DFT results

We ran SG4 on GaScMg(10-10) surface in P-62m, no. 189 (slab thickness = 18.1 Å) and found that its theoretical band gap is 0.00 eV. When a two-dimensional (2D) nanosheet of TeSe$_2$ in R-3m, no. 166 (5L) is calculated with HSE06+D3, the theoretical band gap is 0.55 eV. When the (101) surface of Fe5Co4Ni in P4/m (10.3 Å film) is calculated with HSEsol, the theoretical band gap is 0.00 eV. When a (100) film of SrMg2PtGa (about 9 Å thick, with Al for the outermost Ga) is calculated with r²SCAN, the theoretical band gap is 0.00 eV. We ran r²SCAN on vanadium digermanide (VGe$_2$) in Fmmm, no. 69 and found that its theoretical band gap is 0.00 eV. We ran HSE on Mn$_3$Ba$_2$As$_2$O$_2$(100) surface in I4/mmm, no. 139 (slab thickness = 5.9 Å) (remark: not the ground state) and found that its theoretical band gap is 0.00 eV. We ran HSE on CoKCl$_3$(10-10) surface in P6$_3$/mmc, no. 194 (slab thickness = 5.9 Å) and found that its theoretical band gap is 4.15 eV. We ran GGA-PBEsol on a (100) slab of FeScSi (ca. 10 Å thick, in the ordered crystal's own setting, outermost Fe sites occupied by Ni) and found that its theoretical band gap is 0.00 eV. When Sn$_8$AgPd$_2$(100) surface in C2/m, no. 12 (slab thickness = 8.2 Å) is calculated with GGA-PBEsol, the theoretical band gap is 0.00 eV. We ran HSE on Al$_3$CuY$_3$Ge$_2$ in P-62m, no. 189 and found that its theoretical band gap is 0.00 eV. When In$_3$CuPt$_2$La$_3$ in P-62m, no. 189 is calculated with HSE12s, the theoretical band gap is 0.00 eV. When SnNb$_2$(001) surface in I4/mmm, no. 139 (slab thickness = 4.5 Å) is calculated with HISS, the theoretical band gap is 0.00 eV. When the (110) surface of Sr2Si in Pnma (4.3 Å film) is calculated with HSE (remark: doubtful), the theoretical band gap is 0.28 eV. When iron(II) niobate (FeNb$_2$O$_6$) in C2/m, no. 12 is calculated with LDA+U, the theoretical band gap is 1.40 eV. Experiment gives FeNb2O6 (columbite, Pbcn) a band gap of 2.08 eV (Fe2+ to Nb5+ charge transfer). When NiPt$_3$W(001) surface in C2/c, no. 15 (slab thickness = 8.8 Å) is calculated with GGA-PBEsol, the theoretical band gap is 0.00 eV. When the (100) facet of silver zinc phosphate (AgZnPO$_4$) in I-4, no. 82 (slab thickness = 12.8 Å) is calculated with HSEsol, the theoretical band gap is 3.71 eV. We ran HSEsol on the (010) surface of Sr2HgAsSb in Cmc21 (16.7 Å film) and found that its theoretical band gap is 0.69 eV. When monoclinic copper germanium sulfide is calculated with HSE, the theoretical band gap is 1.35 eV. Experimentally, it has a band gap of 1.59 eV (exciton photoluminescence). We ran GGA-PBEsol on chalcopyrite silver indium selenide and found that its theoretical band gap is 0.00 eV. In experiments on it, the band gap is 1.24 eV (chalcopyrite, direct). We ran rev-vdW-DF2 on BiScSb$_2$S$_3$Te$_3$ in Pm, no. 6 and found that its theoretical band gap is 0.41 eV. We ran r²SCAN on the (110) surface of SnSi3C2Ge2 in Fmm2 (4.9 Å film) and found that its theoretical band gap is 0.77 eV. When BaLi$_2$AsP in Fmm2, no. 42 is calculated with HSE, the theoretical band gap is 0.85 eV. We ran HSE on Ag$_3$RhLa$_4$ in Pmm2, no. 25 and found that its theoretical band gap is 0.00 eV. When Na2BaSrB2O6 in Cm is calculated with HSE, the theoretical band gap is 5.41 eV. When the (010) surface of Ba2GeNAs in P21/m (6.3 Å film) is calculated with HSE, the theoretical band gap is 0.64 eV. When GaRbCs$_2$F$_6$(110) surface in Fm-3m, no. 225 (slab thickness = 6.5 Å) is calculated with HSE, the theoretical band gap is 6.77 eV. We ran HISS on the (100) surface of In3AsSSe2 in Pmn21 (4.1 Å film) and found that its theoretical band gap is 3.15 eV. We ran GGA-PBEsol on Sn$_2$MgSr$_5$O in Cm, no. 8 and found that its theoretical band gap is 0.00 eV. When Sc4GaC2Sb in P-6m2 is calculated with vdW-DF3-opt2, the theoretical band gap is 0.00 eV. We ran rVV10 on a two-dimensional (2D) nanosheet of ZrS$_2$I$_2$ in C2/m, no. 12 (2L) and found that its theoretical band gap is 1.34 eV. When Co$_3$FeScZr$_3$ in C2/c, no. 15 is calculated with r²SCAN, the theoretical band gap is 0.00 eV. When Cd$_3$MgS$_2$Se$_2$(11-20) surface in R3m, no. 160 (slab thickness = 10.5 Å) is calculated with HSE, the theoretical band gap is 2.50 eV.